Computed values

Task: estimate the r2SCAN result for Np2KTe6 (No. 71) (biaxially strained by +3% in the (001) plane).
Answer: magnetic moment 0.78 Bohr magnetons per atom

Task: estimate the r2SCAN+D3(BJ) result for 1T-MoS2 (No. 164).
Answer: unit cell dimension a 3.215 Å, length of lattice vector c 5.914 Å, crystal density 5.022 g cm⁻³, average distance from each atom to its closest neighbor 2.415 Å, minimum first-shell distance around Mo 2.415 Å and maximum first-shell bond length around molybdenum 2.415 Å
In the lab, it shows a = 3.19, c = 5.945 Å (single crystal, 293 K, single-crystal X-ray diffraction). In the lab, MoS2 (2H, P63/mmc) shows a density of 4.9 g/cm³.

Task: estimate the PBEsol result for K3AlF6 (Fm-3m) (+1% biaxial strain in the (001) plane).
Answer: energy relative to the unstrained structure 0.634 meV per atom and mean in-plane stress (negative in compression) 1.032 GPa

Q: What does WC give for L12 AlFe3?
A: The magnetic moment is 1.65 Bohr magnetons per atom.
In the lab, AlFe3 (Fm-3m) shows a saturation moment per atom of 1.3 μB.

Task: estimate the rev-vdW-DF2 result for ZrTeSe2 (No. 6).
Answer: ΔHf -0.95 eV/atom

Task: estimate the HSE06 result for MgBe3S3Se (Pmm2).
Answer: computed Eg^dir 3.760 eV

Task: estimate the SCAN+rVV10 result for CoIr3 (Pm-3m) (-2.4% biaxial strain in the (001) plane).
Answer: mean atomic volume 12.4 Å^3/atom

Q: What does LDA give for SnCa4GeS6 (No. 12)?
A: The ΔHf is -1.69 eV/atom.

Q: What does PBEsol give for BiCu2LaO2Se2 (No. 35)?
A: The mean atomic volume is 17.2 Å^3/atom.

Q: What does PBEsol give for CdAl7Ir2Ba2 (No. 10)?
A: The Debye temperature ΘD from the average sound velocity is 272.5 K.

Task: estimate the MACE-MPA-0 (machine-learned potential) result for YCa2S3 (No. 164).
Answer: mean atomic volume 22.5 Å^3/atom

Q: What does MS-PBEl give for CrMnB4 (No. 191) (remark: doubtful)?
A: The ΔHf is -0.29 eV/atom.